Calculated properties

When 3C-SiC (under an applied pressure of 2.5 GPa) is calculated with PW91, the static dielectric constant is 10. In the lab, SiC (3C, F-43m) at ambient pressure shows a static permittivity of 10.
When 2H-AgInO₂ is calculated with DFT (PBEsol) (remark: doubtful), the static dielectric constant is 9.
When Li₂CdSiS₄ (I-4) (uniaxial strain ∥ [001]: -1%) is calculated with DFT (PBE), the static dielectric constant is 8.
When Sc2InN3 (P-3m1) is calculated with DFT (PBE), the static dielectric constant is 50.
When HfNBr (Pmmn) (under an applied pressure of 8 GPa) is calculated with PBE+D3(BJ), the static dielectric constant is 15.
When Mo2Se3Te (P3m1) (-1% biaxial strain in the (0001) plane) is calculated with PBE+D3(BJ) (remark: doubtful), the static dielectric constant is 16.
We ran DFT (PBEsol) on cubic zinc-blende AlN (lattice fixed to that of GaN) and found that its static dielectric constant is 9. When AlN (F-43m) is measured, the static permittivity is 8.07 (film, from the ellipsometric dielectric function).
When sinoite (Si₂N₂O) (uniaxial strain ∥ [001]: +1%) is calculated with DFT (PBEsol), the static dielectric constant is 6. When Si2N2O (Cmc21) is measured, the static permittivity is 6.1 (ceramic, sintered with lithium oxide additive).
We ran DFT (r2SCAN) on diamond (C) and found that its static dielectric constant is 6. In experiments on it, the static permittivity is 5.7 (cubic).
We ran DFT (PBEsol) on SnGeSi₂O₈ (Imm2) and found that its static dielectric constant is 29.
We ran PBE+D3(BJ) on WMoSe4 (P-6m2) and found that its static dielectric constant is 14.
We ran DFT (PBEsol) on ScCu2GaO4 (P-3m1) (at 6 GPa) and found that its static dielectric constant is 11.
When MgZnTe2 (P3m1) (+1.6% biaxial strain in the (0001) plane) is calculated with DFT (PBEsol) (remark: doubtful), the static dielectric constant is 10.
When ordered Al₀.₇₅In₀.₂₅N (C2/m) is calculated with DFT (PBE), the static dielectric constant is 38.
When ZrGeO4 (Cmmm) is calculated with DFT (PBE) (remark: doubtful), the static dielectric constant is 27.
When YScSi₂O₇ (C2) (+2.4% (001) biaxial strain) is calculated with DFT (PBEsol), the static dielectric constant is 11.